DFT results

When RhPtCu6 in P-6m2 is calculated with SevenNet-l3i5 (machine-learned potential), the elastic constant C44 is 38.54 GPa.

We ran MACE-MPA-0 (machine-learned potential) on RbYHf2O6 in P4/mmm, No. 123 and found that its elastic constant C44 is 66.49 GPa, its Poisson's ratio (Hill average) is 0.281, its longitudinal speed of sound in a polycrystal is 6.101 km/s, its transverse speed of sound in a polycrystal is 3.369 km/s and its elastic Debye temperature is 465.3 K.

When ZnHg5Te6 in P31m, No. 157 is calculated with PET-OMAD-S (machine-learned potential), the elastic constant C44 is 11.74 GPa, the Poisson's ratio (Hill average) is 0.359, the longitudinal speed of sound in a polycrystal is 2.838 km/s, the transverse speed of sound in a polycrystal is 1.331 km/s and the elastic Debye temperature is 138.6 K.

We ran PET-OMat-S (machine-learned potential) on NbRuB in P-62m and found that its elastic constant C44 is 162.5 GPa, its Poisson's ratio (Hill average) is 0.308, its longitudinal speed of sound in a polycrystal is 6.737 km/s, its transverse speed of sound in a polycrystal is 3.548 km/s and its elastic Debye temperature is 509.7 K. Measurements on NbRuB (Pmma) find a Debye temperature of 468 K (from the low-temperature heat capacity).

We ran MACE-MPA-0 (machine-learned potential) on MnFePtNi in P3m1, No. 156 and found that its elastic constant C44 is 50.57 GPa, its Poisson's ratio (Hill average) is 0.306, its longitudinal speed of sound in a polycrystal is 4.387 km/s, its transverse speed of sound in a polycrystal is 2.318 km/s and its elastic Debye temperature is 331.3 K.

When Fe5CoTe6 in P-3m1, No. 164 is calculated with MACE-MPA-0 (machine-learned potential), the elastic constant C44 is 52.99 GPa, the Poisson's ratio (Hill average) is 0.156, the longitudinal speed of sound in a polycrystal is 3.746 km/s, the transverse speed of sound in a polycrystal is 2.392 km/s and the elastic Debye temperature is 296.9 K.

When AgCuSn2 in P-3m1, No. 164 is calculated with SevenNet-0 (machine-learned potential), the elastic constant C44 is 23.09 GPa and the Poisson's ratio (Hill average) is 0.441.

When wurtzite zinc telluride in P63mc, No. 186 is calculated with Stillinger-Weber (force field), the elastic constant C44 is 18.48 GPa, the Poisson's ratio (Hill average) is 0.327, the longitudinal speed of sound in a polycrystal is 3.719 km/s, the transverse speed of sound in a polycrystal is 1.887 km/s and the elastic Debye temperature is 206.5 K. In experiments on ZnTe (F-43m), the Poisson's ratio is 0.3 (isotropic average of measured elastic constants) and the longitudinal speed of sound is 3.8 km/s (298 K). In experiments on ZnTe (zincblende, F-43m), the Debye temperature is 223 K (from elastic constants, low-temperature limit).

We ran SevenNet-0 (machine-learned potential) on Ni3PdIn2 in I4mm and found that its elastic constant C44 is 5.77 GPa and its Poisson's ratio (Hill average) is 0.433.

We ran EAM (force field) on tetrataenite (NiFe) and found that its elastic constant C44 is 102.0 GPa, its Poisson's ratio (Hill average) is 0.331, its longitudinal speed of sound in a polycrystal is 4.995 km/s, its transverse speed of sound in a polycrystal is 2.512 km/s and its elastic Debye temperature is 373.4 K. In the lab, NiFe (alloy, Fm-3m) shows a Debye temperature of 419 K (from elastic constants, from low-temperature single-crystal elastic constants).

We ran PBEsol on YIr in Pm-3m, No. 221 (lattice parameters set to LuIr values) and found that its elastic constant C44 is 76.05 GPa.

When rock-salt TiN in Fm-3m is calculated with WC, the elastic constant C44 is 169.6 GPa, the Poisson's ratio (Hill average) is 0.226, the longitudinal speed of sound in a polycrystal is 10.14 km/s, the transverse speed of sound in a polycrystal is 6.033 km/s and the elastic Debye temperature is 941.8 K. Experimentally, it has a C44 of 163 GPa (cubic), a Poisson's ratio of 0.25, a longitudinal speed of sound of 9.4 km/s (Brillouin scattering), a transverse speed of sound of 5.72 km/s (Brillouin scattering) and a Debye temperature of 636 K (B1, calorimetric, computed per mole of metal atoms, not per mole of all atoms, low-temperature specific heat).